Simulation summary

| crystal | symmetry | case | theory | remark | result | experiment |
|---|---|---|---|---|---|---|
| ordered Mg$_{0.25}$Cd$_{0.75}$S$_{0.75}$Se$_{0.25}$ | Pmmm, #47 | (100) in-plane biaxial strain of -0.75% | HSE | - | a-axis length 3.886 Å; b-axis lattice constant 5.420 Å; c lattice constant 7.669 Å; density ρ 5.517 g/cm^3; ⟨d$_{NN}$⟩ 2.697 Å; minimum first-shell coordination distance d$_{min}$ of S 2.691 Å | - |
| Nb$_5$RuGe$_2$ | P$\bar{4}$m2, #115 | - | MACE-MPA-0 (machine-learned potential) | - | elastic stiffness coefficient c$_{44}$ 57.52 GPa; VRH Poisson's ratio 0.339; aggregate compressional wave velocity V$_P$ 5.730 km s⁻¹; transverse elastic wave velocity in the polycrystal 2.831 km s⁻¹; Debye temperature from elastic constants 371.6 K | - |
| K2NaBi | P63/mmc | - | r²SCAN+D4 | - | hole eff. mass (directional harmonic avg.) 0.618 m0 | - |
| fluorite-type LaH2 | Fm-3m | - | HSEsol | - | bulk modulus 69 GPa | bulk modulus = 66.7 GPa (at room temperature, by high-pressure x-ray diffraction) |
| Sc$_2$MnCdC | P4/mmm, #123 | - | HSE | not the ground state; doubtful | density of electronic states g(E) within roughly 0.2 eV on either side of the Fermi level 0.402 states/eV per atom | - |
| CsICl6 | R-3 | - | DFT-LDA | - | calculated minimum vertical band gap 2.323 eV | - |
| Ni$_7$Ge$_3$Si | P$\bar{6}$m2, #187 | - | r²SCAN | - | average volume per atom 12 Å³ per atom | - |
| Hf3V | Cmcm | - | PET-OMat-S (machine-learned potential) | without LO-TO splitting | maximum zone-center phonon frequency (no LO-TO splitting) 266 cm-1 | - |
| Mg$_6$Te$_5$Se | C2/m, #12 | - | MACE-MPA-0 (machine-learned potential) | - | average volume per atom 26 Å³ per atom | - |
| Y2Fe2In | Cmmm | - | vdW-DF-cx | - | density of electronic states g(E) within roughly 0.2 eV on either side of the Fermi level 0.933 states/eV per atom | - |
| C$_8$H$_6$Te$_2$ | P2$_1$/c, #14 | at 0.5 GPa | rVV10 | doubtful: the result may have an error that comes from the set-up or the analysis | CBM effective mass 2.83 m0 | - |
| ordered Zn$_{0.2}$Hg$_{0.8}$Se$_{0.4}$Te$_{0.6}$ | I$\bar{4}$m2, #119 | in the CdHg$_4$Se$_2$Te$_3$ lattice | SG4 | - | Voigt–Reuss–Hill shear modulus 15.72 GPa; aggregate Young's modulus Y (VRH) 41.39 GPa; elastic stiffness coefficient c$_{11}$ 63.42 GPa; elastic stiffness coefficient c$_{12}$ 18.54 GPa; elastic stiffness coefficient c$_{13}$ 31.31 GPa; elastic stiffness coefficient c$_{33}$ 49.09 GPa | - |
| Sc$_3$Y$_2$Ga$_2$N$_7$ | R3m, #160 | at 3 GPa | GGA-PBEsol | - | CBM effective mass 0.33 m0 | - |
| AlHf$_2$NbO$_8$ | I$\bar{4}$m2, #119 | (001) in-plane biaxial strain of -2.4% | r²SCAN | - | median optical excitation energy 8.801 eV; E$_{strain}$ 17.90 meV atom⁻¹; average in-plane stress (tensile positive) -9.904 GPa | - |
| Zr$_4$PSe$_5$ | C2/m, #12 | (001) in-plane biaxial strain of +0.8% | r²SCAN+D3(BJ)-ATM+SOC | - | calculated band gap E$_g$ 0.0 eV | - |
| SiGa | I$\bar{4}$m2, #119 | - | DFT-LDA | doubtful | ⟨v$_F$⟩ 12.03 10⁵ m/s | - |
| RbFeO$_6$I | P312, #149 | at 20 GPa | AM05+U | - | maximum local spin moment 3.791 μ_B | - |
| Fe$_2$CoAl$_2$Ga$_2$ | Fmmm, #69 | (001) in-plane biaxial strain of -1.5% | AM05 | - | density of electronic states g(E) within roughly 0.2 eV on either side of the Fermi level 0.443 states/eV per atom | - |
| ordered In$_{0.625}$Ga$_{0.375}$Sb | C2/m, #12 | - | HSE | - | average volume per atom 26 Å³ per atom | - |
| RhPt$_5$ | Cmmm, #65 | - | HSE | - | lowest zone-centre optic mode frequency (negative when imaginary) 100.0 cm-1 | - |
| C14H4S12 | P-1 | - | DD-r²SCANH | - | calculated band gap E$_g$ 2.7 eV | - |
| rocksalt InSb | - | at 1 GPa | r²SCAN | - | a-axis length 6.054 Å; density ρ 7.081 g/cm^3; ⟨d$_{NN}$⟩ 3.027 Å; ⟨d$_{NN}$⟩ (Sb site, 6-fold coordination) 3.027 Å | InSb (cubic -43m, F-43m) at ambient pressure: density = 5770 kg/m³, or 5.77 g/cm³ |
| Sc$_3$RhGaAl$_2$SnGe | Pm, #6 | - | vdW-DF2 | - | density of electronic states g(E) within roughly 0.4 eV on either side of the Fermi level 0.389 states/eV per atom | - |
| Ti2ScN | P63/mmc | - | MACE-MPA-0 (machine-learned potential) | - | E$_f$ -0.9 eV atom⁻¹ | - |